Computed values

Q: What does HSE06 give for tetragonal molybdenum monoboride (space group No. 141) (+2.25% shear strain between [110] and [001])?
A: The density of states within about 0.2 eV of the Fermi level is 0.260 states/eV per atom, the energy relative to the unstrained cell is 3.849 meV/atom and the shear stress is 5.431 GPa.

Q: What does r²SCAN give for monoclinic Pb6S3SeTe2 (space group No. 12) (+3.6% shear strain between [010] and [100]) (remark: without LO-TO splitting)?
A: The highest zone-center phonon is 192 cm⁻¹.

Q: What does HSE06 give for hexagonal HfPRh (space group No. 189) (on the lattice of TaRhP)?
A: The density of states within about 0.2 eV of the Fermi level is 0.329 states/eV per atom.

Task: estimate the PET-OMat-S (machine-learned potential) result for OsGaIn (space group I4mm).
Answer: volume 16.9 Å³ per atom

Task: estimate the vdW-DF-cx result for tetragonal Al2Fe3Sn (space group No. 123) (remark: doubtful: the cell isn't fully relaxed).
Answer: volume 12.8 Å³ per atom

In the lab, unstrained ZnTe (zincblende, F-43m) shows a band gap of 2.28 eV (300 K).
Task: estimate the rMS-RPBEl result for ZnTe (space group F-43m) (+1.5% uniaxial strain along [111], other dimensions held).
Answer: computed smallest direct gap 1.250 eV

Q: What does HSE06 give for orthorhombic GeNbTa (space group No. 69) (+1% uniaxial strain along [001])?
A: The volume is 16.9 Å³ per atom.

Task: estimate the HSE12s result for triclinic AgIn2LiS3Se (space group No. 1).
Answer: longitudinal speed of sound in a polycrystal 3.943 km/s, transverse speed of sound in a polycrystal 1.992 km/s and elastic Debye temperature 228.7 K

Task: estimate the GGA-PBEsol result for orthorhombic Al2Co4GaSn (space group No. 47).
Answer: magnetic moment 0.19 μB per atom

Task: estimate the r²SCAN+rVV10 result for HfZr3Cu2 (space group P4mm).
Answer: formation energy -0.14 eV per atom

Q: What does GGA-PBEsol give for trigonal AuCoIn3 (space group No. 156) (at 6 GPa)?
A: The volume is 18.3 Å³ per atom.

Q: What does r²SCAN give for tetragonal KNaO4Os (space group No. 82)?
A: The lowest optical phonon at the zone centre (negative if imaginary) is 105.1 cm⁻¹, the mean electronic relative permittivity is 2.531 and the long-wavelength refractive index (mean over directions) is 1.591.

Task: estimate the evGW0@PBEsol result for trigonal CdCl6SbTl (space group No. 149).
Answer: computed band gap 4.70 eV

Task: estimate the r²SCAN result for CsBaF3 (space group R3c).
Answer: computed band gap 6.46 eV

Q: What does vdW-DF2 give for Mg2VI6 (space group P-31m)?
A: The volume is 37.0 Å³ per atom.

Q: What does PET-MAD-S 1.6 (machine-learned potential) give for wurtzite indium(III) arsenide (space group No. 186) (-1% uniaxial strain along [11-20])?
A: The energy relative to the unstrained cell is 0.646 meV/atom and the uniaxial stress, positive in tension is -0.719 GPa.

Task: estimate the mBEEF result for BaRuSb (space group P4/nmm).
Answer: density of states within about 0.2 eV of the Fermi level 0.717 states/eV per atom

Task: estimate the r²SCAN result for trigonal NiPtSn2 (space group No. 164) (on the lattice of NiPtBi2) (remark: without LO-TO splitting).
Answer: highest zone-center phonon 187 cm⁻¹

Q: What does r²SCAN give for orthorhombic AgAl (space group No. 51)?
A: The elastic Debye temperature is 323.6 K.

Q: What does GGA-PBEsol give for rhombohedral Cu3Pt2 (space group No. 166)?
A: The bulk modulus is 217 GPa.

As measured, PdSn2 (I41/acd) has a volume of 21.37 Å³/atom (diffraction).
Task: estimate the PET-OMAD-S (machine-learned potential) result for cubic PdSn2 (space group No. 225).
Answer: volume 22.3 Å³ per atom

Task: estimate the r²SCAN result for rhombohedral F6GaRh (space group No. 148).
Answer: lowest optical phonon at the zone centre (negative if imaginary) 167.7 cm⁻¹, mean electronic relative permittivity 2.932, long-wavelength refractive index (mean over directions) 1.712 and birefringence (extraordinary less ordinary index) 0.044

Task: estimate the r²SCAN result for orthorhombic B2MoSc (space group No. 38).
Answer: volume 11.4 Å³ per atom

Task: estimate the r²SCAN+SOC result for OsHBr6 (space group C2/m) (at 2 GPa).
Answer: magnetic moment 0.00 μB per atom

Task: estimate the evGW0@PBEsol result for monoclinic AuGaSe2 (space group No. 5).
Answer: computed band gap 2.27 eV

Q: What does GGA-PBEsol give for tetragonal ordered Cd0.2Mg0.8O (space group No. 119) (remark: doubtful)?
A: The hole mass (harmonic mean over directions) is 1.438 m_e.

Task: estimate the r²SCAN result for tetragonal AgAuGa2Se4 (space group No. 82) (remark: doubtful: the gap is so narrow that the bands may be inverted).
Answer: hole mass (harmonic mean over directions) 0.093 m_e

Experimentally, unstrained Cu (Fm-3m) has a volume of 11.50 Å³/atom (diffraction).
Q: What does r²SCAN+D3(BJ) give for copper (-1% uniaxial strain along [110])?
A: The volume is 11.1 Å³ per atom.

Q: What does GGA-PBEsol give for hexagonal CuLuSn (space group No. 186)?
A: The volume is 19.8 Å³ per atom.

Q: What does evGW@r²SCAN give for monoclinic Mg3N4SnSr (space group No. 8)?
A: The computed smallest direct gap is 2.566 eV.

Q: What does GGA-PBEsol give for monoclinic CrGaNbO8V (space group No. 8)?
A: The longitudinal speed of sound in a polycrystal is 5.959 km/s, the transverse speed of sound in a polycrystal is 3.321 km/s and the elastic Debye temperature is 481.9 K.

Q: What does r²SCAN give for tetragonal MoRuTaTi (space group No. 99)?
A: The phonon-limited resistivity at 300 K is 13.4 μΩ cm.